Simulation summary

Q: What does rev-vdW-DF2 give for Al2Se2S3 in #12?
A: The E_f is -0.72 eV/atom.

Q: What does r2SCAN give for a neutral Nb vacancy (VNb) (next to 6 Se) in NbMoSSe3 in #25 (24-atom simulation cell) (remark: doubtful: the cell, or its vacuum, may be too small for this result)?
A: The average DOS within approximately ±0.4 eV of the Fermi level is 0.376 states/eV per atom.

Task: estimate the SevenNet-0 (machine-learned potential) result for a neutral Zr-on-Co antisite in Hf2Zr2Co2In5 in P2/m (33-atom cell, from the pure elements).
Answer: formation energy 2.24 eV

Q: What does vdW-DF-C09 give for the (0001) surface of Mn2Ga2Sn in P-3m1 (9.9 Å film)?
A: The total magnetic moment per atom is 1.00 μB/atom.

Task: estimate the r2SCAN+rVV10 result for Si incorporated on the P sublattice (SiP) in monazite-type bismuth phosphate (1 of 4 replaced).
Answer: total spin moment m_s of the cell 0.955 Bohr magnetons and largest on-site spin moment 0.181 Bohr magnetons

Task: estimate the PET-OMat-S (machine-learned potential) result for Pt incorporated on the Pd sublattice (PtPd) (site 2 of 4) in WPd9Zn2 in #123 (1 of 36 replaced).
Answer: substitution energy E_sub -0.05 eV

Task: estimate the PBEsol result for the (100) Na5GaGe2 surface in #11 (11.1-Å-thick slab).
Answer: average DOS within approximately ±0.2 eV of the Fermi level 0.114 states/eV per atom

Q: What does PBEsol give for S incorporated on the O sublattice (S_O) in zircon lutetium orthovanadate (1 of 24 replaced)?
A: The substitution energy E_sub is 3.95 eV.

Task: estimate the r2SCAN result for a neutral Zn vacancy (site 2 of 2) in TiRh4Zn2Ga in P4/mmm (32-atom cell).
Answer: average nearest-neighbor outward relaxation at the defect site -0.025 Å and maximum host-atom displacement Δr_max 0.040 Å

Task: estimate the HSEsol result for the (100) MgLaY surface in #107 (3.7-Å-thick slab) (remark: doubtful: it includes the strain energy of another functional's geometry).
Answer: surface energy σ 1.01 J m-2

Q: What does PET-MAD-S 1.6 (machine-learned potential) give for the (100) surface of Ag2TeI4 in I4/m (12.0 Å film)?
A: The surface energy σ is 0.21 J m-2.

Q: What does PBEsol give for TaPt2 in I4/mmm?
A: The atomic volume is 15.9 Å^3/atom.
Experimentally, TaPt2 (Cmcm) has a volume of 15.90 Å³/atom (diffraction).

Q: What does LDA give for a sheet of InGa5Se2S4 in Cm (1 layer)?
A: The CBM effective mass is 0.18 m0.

Task: estimate the r2SCAN result for vanadium incorporated on the Mo sublattice (site 2 of 2) in Ca3MoO6 in #148 (1 of 4 replaced).
Answer: total spin moment m_s of the cell 1 Bohr magnetons and largest on-site spin moment 0.160 Bohr magnetons

Q: What does optPBE-vdW give for the (10-10) Hf2Ni4ZnIn surface in #164 (3.6-Å-thick slab) (remark: doubtful: it includes the strain energy of another functional's geometry)?
A: The surface energy σ is 2.25 J m-2.

Q: What does SOGGA give for the (11-20) ZrCuSn surface in #186 (8.8-Å-thick slab)?
A: The computed VBM–CBM gap is 0.00 eV.